Computed values

compound & symmetry & case & experiment & method & remark & formation energy [eV per atom] \\
\hline
Sn2SSe & R-3m & - & - & PBEsol & - & -0.45 \\
Co2CuS4 & Fd-3m & - & - & LDA & doubtful: it includes the strain energy of another functional's geometry & -0.64 \\
ordered Mg$_{0.5}$Zn$_{0.5}$H$_2$O$_2$ & P2/m & two-dimensional (2D) nanosheet, 1 layer & - & PBE+D3 & doubtful: it includes the strain energy of another functional's geometry & -1.41 \\
Li$_3$PSe$_2$S$_2$ & Fmm2 & - & - & PBE+D3(BJ) & - & -0.89 \\
ZrHfC2 & R-3m & - & - & r2SCAN & - & -1.10 \\
ordered ZrSn$_{0.5}$Ge$_{0.5}$O$_4$ & I$\bar{4}$2m & - & - & revPBE & - & -2.39 \\
ordered Al$_{0.5}$Ga$_{0.5}$Te$_{0.5}$Se$_{0.5}$ & P3m1 & - & - & PBE+D3(BJ) & - & -0.43 \\
hexagonal Laves phase CaMg$_2$ & - & - & formation enthalpy = -39.4 kJ/mol (Laves phase, 298 K, acid solution calorimetry) & PET-MAD-S 1.6 (machine-learned potential) & - & -0.14 \\
Pb$_4$SnSe$_5$ & R$\bar{3}$m & - & - & r2SCAN & doubtful: it includes the strain energy of another functional's geometry & -0.62 \\
Hf5ZrNi3Pt3Ge6 & Pmm2 & - & - & PET-OMat-S (machine-learned potential) & - & -0.84 \\
SnGeSi & Imm2 & - & - & PET-OMat-S (machine-learned potential) & - & 0.10 \\
PdCuSi2Ge2 & R3m & - & - & PET-OMat-S (machine-learned potential) & - & -0.01 \\
ordered Cd$_{0.25}$Hg$_{0.25}$Mg$_{0.25}$Zn$_{0.25}$Se & Aem2 & - & - & r2SCAN & doubtful: it includes the strain energy of another functional's geometry & -0.82 \\
TaNbSn4Se12 & - & sheet & - & PBE+rVV10L & doubtful: it includes the strain energy of another functional's geometry & -0.40 \\
ordered CsAgI$_{1.5}$Cl$_{1.5}$ & Fmm2 & - & - & SCAN & doubtful: it includes the strain energy of another functional's geometry & -1.14 \\
FeRhGe & P$\bar{6}$2m & - & - & rev-vdW-DF2 & doubtful: it includes the strain energy of another functional's geometry & -0.17 \\
BaAgAs & P6$_3$/mmc & - & - & MACE-MPA-0 (machine-learned potential) & - & -0.80 \\
AgSe & F$\bar{4}$3m & - & - & PBEsol & doubtful: it includes the strain energy of another functional's geometry & 0.15 \\
orthorhombic TiNiSi & Pnma & - & - & PBE & doubtful: it includes the strain energy of another functional's geometry & -0.85 \\
FeCu$_4$Al$_5$ & P4/mmm & - & - & PET-OMat-S (machine-learned potential) & - & -0.24 \\
KAgGeO$_3$ & C2/c & - & - & SevenNet-l3i5 (machine-learned potential) & - & -1.30 \\
Hf$_2$ZrS$_2$Se$_2$Te$_2$ & C2 & - & - & rVV10 & - & -1.24 \\
Ta$_3$CN$_2$ & Amm2 & - & - & PBE & - & -0.90 \\
3R-NbS2 & R3m & sheet, 1 layer & - & PBE+D3(BJ) & - & -1.08 \\
ordered Co$_2$Hf$_{0.5}$Zr$_{0.5}$Si$_2$ & Cmmm & - & - & PBE & - & -0.79 \\
CaCdS2O8 & Amm2 & - & - & PBEsol & - & -1.88 \\
Mg3Li2Au & P-3m1 & - & - & PBE & doubtful: it includes the strain energy of another functional's geometry & -0.32 \\
ZnBi2O6 & Pmn21 & - & - & PBE & doubtful: it includes the strain energy of another functional's geometry & -0.82 \\
Zn$_2$PBr & P3m1 & two-dimensional (2D) nanosheet, 1 layer & - & r2SCAN+D3(BJ) & - & -0.46 \\
NbMoS$_2$Se$_2$ & Pm & two-dimensional (2D) nanosheet, 1 layer & - & LDA & doubtful: it includes the strain energy of another functional's geometry & -0.94 \\
rutile GeO$_2$ & - & - & formation enthalpy = -580.1 kJ/mol (298.15 K) & PBEsol & - & -1.79 \\
BaSrScNbO$_6$ & P4/nmm & - & - & LDA & doubtful: it includes the strain energy of another functional's geometry & -3.41 \\